| formula | symmetry | case | functional | remark | result | lab value |
|---|---|---|---|---|---|---|
| tin(IV) oxide | P3_221, no. 154 | (0001) face, film thickness 8.3 Å | PBEsol | - | surface energy 0.5 J/m2 | - |
| Al2InAs2P | P3m1, no. 156 | neutral P_As (next to 4 Al), supercell size: 54 atoms | r2SCAN | - | mean outward shift of the defect site's first shell of neighbours -0.059 Å; largest shift of a host atom 0.062 Å | - |
| Ga6AsP2Sb3 | P31m, no. 157 | - | PBE | - | volume 26 Å³/atom | - |
| SrSn2Pb | P4/mmm | - | WC | doubtful: the cell and its end members may not have kept one structure | energy of mixing from SrPb3 and SrSn3 in the Pm-3m structure 4.125 meV/atom | - |
| magnesium monoxide | P4_2/mnm, no. 136 | (1 0 0) face, film thickness 13.9 Å | HSE06@PBE | - | calculated band gap 4.5 eV | bulk MgO (Fm-3m): band gap 7.77 eV (reflectance) |
| HFeSe2 | Pnma, no. 62 | (1 0 0) face, film thickness 17.9 Å | PBEsol | doubtful | work function 5.0 eV | - |
| γ''-Ni3Nb | - | (1 0 0) face, film thickness 7.2 Å | PBEsol | - | density of states within about 0.2 eV of the Fermi level 1.014 states/eV per atom | - |
| zinc-blende gallium monophosphide | F-43m, no. 216 | (1 1 0) face, film thickness 17.3 Å | PBE+D3(BJ) | - | ionization energy 5.3 eV | ionisation energy 5.98 eV (single crystal, (110) face, 1x1 surface) |
| PbSiGe2 | P3m1, no. 156 | (11-20) face, film thickness 10.4 Å | PBEsol | - | calculated smallest direct gap 0.369 eV | - |
| LaN3O6 | R3m, no. 160 | Hf_La, 1 in every 5 substituted | LDA | doubtful: it includes the strain energy of another functional's geometry | substitution energy 2.0 eV | - |
| HfIn | Pnma | (010) surface, 4.1 Å film | PBEsol | doubtful | work function 4.1 eV | - |
| 2H delafossite silver aluminium oxide | - | (11-20) face, film thickness 4.3 Å | PBEsol | - | mean distance to the nearest neighbour 1.866 Å; distance between the film's outermost nuclei 2.968 Å; shortest distance between two atoms 1.759 Å | - |
| titanium monoaluminide | P-3m1, no. 164 | (10-10) face, film thickness 10.2 Å | PBE | - | density of states within about 0.2 eV of the Fermi level 1.007 states/eV per atom | - |
| HfTi2CN2 | P-3m1, no. 164 | (10-10) face, film thickness 8.0 Å | LDA | - | mean distance to the nearest neighbour 2.012 Å; distance between the film's outermost nuclei 6.707 Å; shortest distance between two atoms 1.926 Å | - |
| Ti2Nb2CN3 | Pmmm | V substituting for Ti (next to 6 N), 1 in 8 | PET-OMat-S (machine-learned potential) | - | substitution energy 1.6 eV | - |
| PbMgC2N4 | C2/m, no. 12 | neutral Vac_C, supercell size: 32 atoms | PBE | doubtful | net spin moment of the cell 0.171 μB; largest spin moment on one atom 0.028 μB | - |
| MgZnO2 | R-3m | (11-20) surface, 4.5 Å film | PBEsol | - | electron affinity 4.1 eV | - |
| Zn3S2Se | Cm, no. 8 | neutral Vac_Zn (site 5 of 6), supercell size: 36 atoms | PBEsol | - | mean outward shift of the defect site's first shell of neighbours -0.083 Å; largest shift of a host atom 0.227 Å | - |
| VTaN2 | P-6m2, no. 187 | neutral C_i, supercell size: 36 atoms | revTPSS | doubtful: the average over energy may be far from the value at the Fermi level itself, and can even change the other way | density of states within about 0.4 eV of the Fermi level 0.186 states/eV per atom | - |
| ordered HgS0.5Te0.5 | P3m1, no. 156 | (11-20) face, film thickness 8.8 Å | HSE06 | - | calculated smallest direct gap 1.544 eV | - |
| TaGaCaSrO6 | I-4, no. 82 | - | PBEsol | doubtful | hole mass (harmonic mean over directions) 2.013 m_e | - |
| copper monoxide | P4_2/mmc, no. 131 | (1 0 1) face, film thickness 5.0 Å | LDA | - | mean distance to the nearest neighbour 1.817 Å; distance between the film's outermost nuclei 3.419 Å; shortest distance between two atoms 1.794 Å | - |
| ordered WS1.5Se0.5 | Pmm2, no. 25 | - | HSE06 | - | calculated widest gap near the Fermi level 1.401 eV; calculated gap between filled and empty levels 1.401 eV | - |
| WSeTe | P-6m2 | neutral W interstitial, 24-atom cell | rev-vdW-DF2 | - | largest shift of a host atom 1.277 Å | - |
| GaCsSe3 | P2_1/c, no. 14 | - | SevenNet-0 (machine-learned potential) | - | volume 35 Å³/atom | volume 32.34 Å³/atom (diffraction) |
| fluorite-type CoSi2 | Fm-3m | (110) surface, 7.5 Å film | PBEsol | - | mean distance to the nearest neighbour 2.295 Å; distance between the film's outermost nuclei 5.713 Å; shortest distance between two atoms 2.292 Å | - |
| RuCuAl4 | R-3m | neutral Cu-on-Ru antisite, 24-atom cell | PBEsol | - | density of states within about 0.4 eV of the Fermi level 0.401 states/eV per atom | - |
| Al2AsP | P-4m2 | - | LDA | - | volume 21 Å³/atom | - |
| beta-niobium subnitride | - | (10-10) face, film thickness 13.7 Å | revPBE | - | density of states within about 0.2 eV of the Fermi level 0.626 states/eV per atom | - |
| ordered TiGe0.5Si1.5 | C2, no. 5 | - | PBE | - | volume 15 Å³/atom | - |
| L12 Ag3Mg | - | (1 1 1) face, film thickness 4.7 Å | PET-OMAD-S (machine-learned potential) | - | surface energy 0.9 J/m2 | - |
| wurtzite magnesium telluride | P6_3mc, no. 186 | (10-10) face, film thickness 12.0 Å | LDA | doubtful: it includes the strain energy of another functional's geometry | surface energy 0.4 J/m2 | - |